DFT results

r2SCAN gives LiAl2B6 (space group #191) a crystal density of 2.786 g/cm3, an average nearest-neighbour interatomic distance of 1.939 Å, a lattice parameter a of 5.190 Å, a c-axis length of 3.214 Å and an average nearest-neighbor distance at the 12-coordinate Li site of 2.360 Å.

r²SCAN+rVV10 predicts that VPtS4 (space group #10) has a D(E) averaged from about 0.2 eV below to about 0.2 eV above EF of 0.421 states/eV per atom, a spin polarization near EF of 67.40 % and a maximum spin magnetic moment on a single atom of 1.303 Bohr magnetons.

HSE06+D3 gives BaIn2O4 (space group #166) (shear strain of +3.6% between the [1-100] and [11-20] directions) a computed bandgap of 2.4 eV. As measured, unstrained BaIn2O4 (monoclinic, P21/c) has a band gap of 2.8 eV (powder, diffuse reflectance).

HSE06 predicts that Pb7SSe5Te (space group R3m) (+1.5% uniaxial strain along [0001]) has a computed direct gap Eg,dir of 0.851 eV.